CeCo4B (P6/mmm): theory against experiment

Volume
- calculated, DFT-PBE: 12.42 Å³/atom
- calculated, DFT-r2SCAN: 12.36 Å³/atom
- experiment: 12.53 Å³/atom (diffraction)

Net moment
- calculated, DFT-r2SCAN: 0.54 μB/atom
- calculated, DFT-PBE: 0.393 μB/atom
- experiment: 0.183 μB (saturation moment per atom, CeCo4B type, 4.2 K)
- experiment: 0.298 μB (saturation moment per atom, CeCo4B type)